Compound	Space group	measured	Theory	Result
marokite (Mn<sub>2</sub>CaO<sub>4</sub>)	-	volume = 10.89 Å³/atom (293 K, diffraction)	MS2	atomic volume 10.8 Å3/atom
In<sub>2</sub>Te<sub>3</sub>	Imm2, no. 44	In2Te3 (F-43m): band gap = 1.0 eV (298 K)	vdW-DF-cx	calculated band gap 0.08 eV